Calculated properties

vdW-DF-cx gives triclinic LiAgGa2Se3Te (P1, no. 1) a mean atomic volume of 26.0 A^3/atom.
r2SCAN meta-GGA gives rhombohedral Hg5Se3Te2 (R3m, no. 160) a mean atomic volume of 31.9 A^3/atom.
HSE06 hybrid DFT predicts that tetragonal Sn2GeSi5 (P-42m, no. 111) has a mean atomic volume of 23.8 A^3/atom.
r²SCAN+rVV10 gives rhombohedral ZnMnF6 (R-3, no. 148) a mean atomic volume of 11.2 A^3/atom.
PET-MAD-S 1.6 (machine-learned potential) gives tetragonal LaTi2Ir2 (I4/mmm, no. 139) a mean atomic volume of 20.1 A^3/atom.
DFT-LDA gives tetragonal Al5P4As (I-4, no. 82) (at a pressure of 0.5 GPa) a mean atomic volume of 20.5 A^3/atom.
MACE-MPA-0 (machine-learned potential) gives hexagonal MoGe2 (molybdenum digermanide) (P6222, no. 180) a mean atomic volume of 15.4 A^3/atom. Measurements on MoGe2 (Pnma) find a volume of 15.65 Å³/atom (diffraction).
r²SCAN+D3(BJ) predicts that CsRbYInO4 (P2/m) has a mean atomic volume of 16.8 A^3/atom.
PET-OMat-S (machine-learned potential) predicts that tetragonal ScRuCo2C (P4/mmm, no. 123) ((001)-plane biaxial strain: +2%) has a mean atomic volume of 12.3 A^3/atom.
HSE06 hybrid DFT predicts that orthorhombic BaO2 (barium dioxide) (Immm, no. 71) has a mean atomic volume of 18.3 A^3/atom. In experiments on BaO2 (I4/mmm), the volume is 16.33 Å³/atom (diffraction).
rigid-ion Morse (force field) gives orthorhombic Sr4SiGeO8 (F222, no. 22) a mean atomic volume of 16.2 A^3/atom.
GFN1-xTB (tight binding) predicts that InAl3As4 (R3m) has a mean atomic volume of 22.7 A^3/atom.
GGA-PBEsol predicts that orthorhombic MgZnTe2 (Pmc21, no. 26) has a mean atomic volume of 30.6 A^3/atom.
GGA-PBEsol gives tetragonal Mo4Ag (I4/m, no. 87) a mean atomic volume of 15.6 A^3/atom.
r2SCAN meta-GGA gives orthorhombic Zr2TeS (Pmc21, no. 26) a mean atomic volume of 22.6 A^3/atom.
rVV10 gives Lu2Sc2S4Br3Cl (Fmm2) a mean atomic volume of 26.3 A^3/atom.
mBEEF gives tetragonal Sr2IrH5 (I4mm, no. 107) (uniaxially strained by +2.4% along [001]) a mean atomic volume of 14.4 A^3/atom.
r2SCAN meta-GGA predicts that Sr2AgP (R-3m) has a mean atomic volume of 33.0 A^3/atom.
HISS predicts that tetragonal HgZnTe2 (I-42d, no. 122) (at a pressure of 4.5 GPa) has a mean atomic volume of 29.0 A^3/atom.
vdW-DF3-opt2 gives orthorhombic SnGeO4 (Cmmm, no. 65) a mean atomic volume of 10.9 A^3/atom.
r2SCAN meta-GGA gives Hf4PbGe (I422) a mean atomic volume of 21.1 A^3/atom.
rVV10 gives orthorhombic NbPd2 (Immm, no. 71) ((100)-plane biaxial strain: -3%) a mean atomic volume of 16.0 A^3/atom.
GGA-PBEsol gives monoclinic GaAlSe3 (Cc, no. 9) a mean atomic volume of 24.5 A^3/atom.
optB88-vdW predicts that tetragonal TaAsO5 (P4/nmm, no. 129) has a mean atomic volume of 12.8 A^3/atom.
PET-MAD-S 1.6 (machine-learned potential) predicts that vacancy-ordered double perovskite cesium hexabromohafnate (Fm-3m, no. 225) has a mean atomic volume of 36.1 A^3/atom.
r2SCAN meta-GGA predicts that Sn2Ge4SiC (Fmm2) (+1.6% uniaxial strain along [001]) has a mean atomic volume of 22.1 A^3/atom.
PET-OMat-S (machine-learned potential) gives tetragonal SrAuZn2Ge (I4mm, no. 107) a mean atomic volume of 21.3 A^3/atom.
EAM (force field) gives Ti2MoNi (P4/mmm) a mean atomic volume of 15.5 A^3/atom.
GGA-PBEsol gives rhombohedral Li3BaSr2P3 (R32, no. 155) a mean atomic volume of 22.7 A^3/atom.
PET-MAD-S 1.6 (machine-learned potential) gives rhombohedral CaPdZnGe (R3m, no. 160) a mean atomic volume of 20.6 A^3/atom.
GGA-PBEsol predicts that hexagonal Ca3BSbO3 (P63/mmc, no. 194) has a mean atomic volume of 17.9 A^3/atom.
PET-OMat-S+D3(BJ) (machine-learned potential) predicts that MgTa2O6 (P42/mnm) (-1.5% biaxial strain in the (001) plane) has a mean atomic volume of 11.3 A^3/atom. In the lab, unstrained MgTa2O6 (P42/mnm) shows a volume of 11.38 Å³/atom (diffraction).